First-principles data

crystal & symmetry & system & functional & result & experiment \\
\hline
CoMnFeO4 & Imma, no. 74 & - & r2SCAN+U & maximum atomic magnetic moment μ_max 3.96 μB; μ0M 0.31 T; magnetic energy difference ΔE = E_other − EFM (lowest-energy other order) -80.5 meV per magnetic atom & - \\
BaAu2Se2 & P41212, no. 92 & - & r2SCAN+rVV10 & volumetric mass density 7.95 g/cm³; energy relative to competing phases 19 meV per atom; cohesive energy per atom 4.03 eV atom⁻¹ & - \\
LiAuBr4 & P-42c, no. 112 & - & HSE06 & formation energy from the elements -0.68 eV atom⁻¹ & - \\
LaCoRu2B2 & Cmmm & - & r²SCAN & volume 12.9 Å³ per atom & - \\
LiFeS2 & Pna21, no. 33 & - & r2SCAN+rVV10 & magnetic moment per atom 0.00 μB per atom & - \\
V6As & Cmmm & - & PBEsol & magnetic moment per atom 0.00 μB per atom & - \\
Cu2MnGeS4 & Pmn21 & - & r2SCAN+rVV10 & maximum atomic magnetic moment μ_max 4.14 μB; μ0M 0.00 T & ordered moment 4.3 μB (for Mn, neutron diffraction) \\
RuSbAs & P21/c, no. 14 & - & r²SCAN & magnetic moment per atom 0.00 μB per atom & - \\
BaNdMn2O5 & P4/mmm & - & r²SCAN & formation energy from the elements -2.78 eV atom⁻¹ & - \\
CuFeBr4 & P-42c, no. 112 & transition: Néel & r2SCAN+rVV10 fit to orders & paramagnetic Curie temperature θp by total-energy mapping of magnetic orders -71 K & - \\
ThOCl & R-3m & - & r2SCAN+rVV10 & magnetic moment per atom 0.00 μB per atom & - \\
NaLiAl2Se4 & Amm2, no. 38 & - & HSEsol & theoretical bandgap energy 2.34 eV & - \\
ScNiAs & P-62m & - & r²SCAN & volume 15.2 Å³ per atom & - \\
ordered Ba0.8Ca0.2S & R-3m, no. 166 & - & r2SCAN+rVV10 & magnetic moment per atom 0.00 μB per atom & - \\
Fr2CsTe2 & Pnma, no. 62 & - & r2SCAN+rVV10 & theoretical bandgap energy 1.42 eV & - \\
pyrochlore Lu2Hf2O7 & - & - & r2SCANh & theoretical bandgap energy 4.07 eV & - \\
GdOI & Pmmn, no. 59 & - & PBE & magnetic moment per atom 0.00 μB per atom & - \\
PH2Cl & Pnma, no. 62 & - & r2SCAN+D4 & volumetric mass density 1.63 g/cm³; energy relative to competing phases 110 meV per atom & - \\
MnTiO3 & R3c, no. 161 & - & r2SCAN+U fit to orders & magnon bandwidth from energy mapping 5 meV; paramagnetic Curie temperature θp by total-energy mapping of magnetic orders -118 K; magnon velocity from energy mapping 1.3 km/s; T_N^MF (total-energy mapping) 44 K & Curie-Weiss temperature -175 K (II, high-pressure modification, magnetic susceptibility); MnTiO3 (R-3): highest magnon energy 10.7 meV (at 2 K, by inelastic neutron scattering) \\
KSiSb & P63mc & - & r²SCAN & formation energy from the elements -0.20 eV atom⁻¹ & - \\
Li4CoFe3O8 & C2/m, no. 12 & - & r2SCAN+U & theoretical smallest valence-to-conduction band separation at the same k-point 1.78 eV & - \\
U5Sb3Te & P63/mcm & - & PBE & maximum atomic magnetic moment μ_max 2.49 μB; μ0M 0.72 T; Fermi-level spin polarization magnitude 69 %; magnetic energy difference ΔE = E_other − EFM (lowest-energy other order) 36 meV per magnetic atom & - \\
Rb2TlPdCl5 & Cmmm & - & r²SCAN & maximum atomic magnetic moment μ_max 0.82 μB; μ0M 0.00 T; magnetic energy difference ΔE = E_other − EFM (lowest-energy other order) -92 meV per magnetic atom & - \\
K2Cu2GeS4 & C222, no. 21 & - & HSE06 & theoretical smallest valence-to-conduction band separation at the same k-point 2.23 eV; volumetric mass density 3.43 g/cm³; energy relative to competing phases 46 meV per atom & - \\